DFT results

Formula & Symmetry & Case & Theory & Remark & Result & measured \\
\hline
Sc$_{6}$Ru$_{4}$FeCo & No. 51 & 2:2 superlattice & HISS & - & net spin moment 0.2 μB per atom & - \\
Ta$_{2}$Rh$_{2}$Cu$_{2}$Ni$_{3}$Pt$_{3}$ & No. 160 & 2:2 superlattice & PET-OMat-S (machine-learned potential) & - & cell volume per atom 14 A^3/atom & - \\
AgLaPdPtAl$_{2}$ & No. 13 & 2:2 superlattice & r2SCAN & - & cell volume per atom 19 A^3/atom & - \\
NiTe (nickel(II) telluride) & - & 2D sheet & r2SCAN+D3(BJ) & - & a 3.769 Å; mean distance to the closest neighbouring atom 2.473 Å; height difference Δz between the highest and lowest atoms 3.607 Å & - \\
wurtzite gallium arsenide & - & - & r2SCAN-L & - & hole effective mass (harmonic mean over directions) 0.125 m_e & GaAs (F-43m): hole mass = 0.5 m_e (averaged) \\
zinc-blende mercury selenide & No. 216 & - & LDA & - & isotropic shear modulus μ (Hill approximation) 14.86 GPa; Hill-averaged Young's modulus 41.05 GPa; c$_{11}$ 67.85 GPa; c$_{12}$ 52.45 GPa; c$_{44}$ 23.03 GPa; VRH Poisson's ratio 0.381 & shear modulus = 14.8 GPa (isotropic average of measured elastic constants), C11 = 69 GPa (0 K, 10 MHz ultrasonic pulse-echo), C12 = 44 GPa (cubic), C44 = 22.7 GPa (ultrasonic wave velocities), Poisson's ratio = 0.361 (isotropic average of measured elastic constants) \\
MnZnMo2O8 & P-1 & 2 + 2 superlattice & r2SCAN & - & CBM effective mass 1.50 m_e & - \\
Ca$_{2}$PN$_{3}$ & No. 36 & - & r2SCAN+rVV10 & doubtful: it includes the strain energy of another functional's geometry & formation enthalpy -1.3 eV atom⁻¹ & - \\
Zn$_{2}$PN$_{3}$ & No. 36 & - & PET-OMat-S (machine-learned potential) & - & cell volume per atom 11 A^3/atom & - \\
TiPtGeSi & No. 6 & - & SevenNet-0 (machine-learned potential) & - & isotropic shear modulus μ (Hill approximation) 31.78 GPa; Hill-averaged Young's modulus 88.36 GPa; largest normal-mode wavenumber at the simulation cell's Brillouin-zone center 329.2 cm^-1; VRH Poisson's ratio 0.390; longitudinal acoustic velocity (polycrystalline average) 4.501 km/s; polycrystalline transverse sound velocity 1.911 km/s & - \\
SrAgIn$_{2}$Sn & No. 107 & - & PET-OMat-S (machine-learned potential) & - & formation enthalpy -0.4 eV atom⁻¹ & - \\
ZrTa2NiSi4 & Pm & - & r2SCAN & - & cell volume per atom 16 A^3/atom & - \\